crystal; space group; case; functional; remark; result; expt.
trigonal zinc silicon nitride (ZnSiN2); P3m1, trigonal; -; PET-OMAD-S (machine-learned potential); without LO-TO splitting; highest optical phonon frequency at Γ 999 cm^-1; -
tetragonal Al4RhPt; P4/mmm, tetragonal; ε = +4.5% along [100], all other strain components zero; PET-MAD-S 1.6 (machine-learned potential); -; "total energy per atom referenced to zero strain 24.74 meV per atom; uniaxial stress (+ tensile, − compressive) 9.931 GPa"; -
ordered WSe1.5Te0.5; -; nanosheet; DFT (PBEsol); -; "lattice constant a 3.324 Å; unit-cell parameter b 5.745 Å; average nearest-neighbor distance 2.553 Å; distance between the outermost atomic planes 3.555 Å; smallest first-neighbour distance of tungsten 2.519 Å; maximum first-shell bond length around tungsten 2.701 Å"; -
trigonal W5ZrN6; P-31m, trigonal; -; PET-OMat-S (machine-learned potential); -; average volume per atom 10.5 Å³/atom; -
Ag5Cl4Br; C2/m; -; GFN1-xTB (tight binding); -; conduction-band effective mass 0.61 m_e; -
tetragonal ordered Ni3Ga0.5Al0.5; P4/mmm, tetragonal; (001) in-plane biaxial strain of +3%; DFT (PBEsol); -; perpendicular strain ε_⊥ along the (001) normal -4.058 %; -
cubic iron (Fe); Fd-3m, cubic; -; PBE+rVV10L; -; magnetization M 2.34 Bohr magnetons per atom; Fe (Im-3m): saturation moment per atom = 2.22 μB (from saturation magnetisation)
orthorhombic Co2K2RbO4; F222, orthorhombic; -; PBE+U; -; average volume per atom 16.6 Å³/atom; -
trigonal Al2YScO6; P-3m1, trigonal; (0001) in-plane biaxial strain of -1%; DFT (PBEsol); -; calculated electronic band gap 3.80 eV; -
gallium arsenide (GaAs); -; -; TASK; -; calculated electronic band gap 1.62 eV; band gap = 1.42 eV (296 K, photoluminescence peak)
orthorhombic Sn2Cu3Ni3; Pmm2, orthorhombic; (001) in-plane biaxial strain of +2.4%; DFT-LDA; -; "lattice constant a 4.295 Å; unit-cell parameter b 5.421 Å; c 4.427 Å; crystallographic density D_x 9.732 g/cm^3; average nearest-neighbor distance 2.530 Å; smallest first-neighbour distance of nickel 2.539 Å"; -
CuSnO2; -; sheet, +1.6% uniaxial strain in its plane, at right angles to a shortest lattice vector, other dimensions held; DFT (PBEsol); doubtful; mean density of states in a window of roughly ±0.2 eV centred on E_F 0.299 states/eV per atom; -
Ge9Sn; Imm2; -; PET-OMat-S (machine-learned potential); -; average volume per atom 25.1 Å³/atom; -
cubic NbK2SbO6; Fm-3m, cubic; -; DFT (PBE); -; "crystallographic density D_x 4.971 g/cm^3; average nearest-neighbor distance 2.172 Å; lattice constant a 8.039 Å; average K-site bond length (first coordination sphere) 2.842 Å"; -
orthorhombic Hf4Ti4CN7; Amm2, orthorhombic; under 20 GPa pressure; DFT (PBE); -; mean density of states in a window of roughly ±0.4 eV centred on E_F 0.308 states/eV per atom; -
orthorhombic NiCo2RuSi8; Pmmm, orthorhombic; (001) in-plane biaxial strain of -0.75%; DFT (PBEsol); -; "mean density of states in a window of roughly ±0.4 eV centred on E_F 0.347 states/eV per atom; mean in-plane stress σ_∥ (positive = tensile) -2.128 GPa"; -